At the PET-OMAD-S (machine-learned potential) level, scheelite-type CaWO4 shows a bulk elastic modulus of 82 GPa. Measurements on CaWO4 (I41/a) find a bulk modulus of 74 GPa (scheelite, powder, ADXRD in diamond-anvil cell).

At the HSE06 level, wurtzite BeTe [P63mc] (+2.4% biaxial strain in the (0001) plane, other dimensions held) shows a calculated minimum direct band gap of 3.254 eV. Experiment gives unstrained BeTe (zinc blende, F-43m) a smallest direct gap of 4.1 eV (300 K, optical reflection).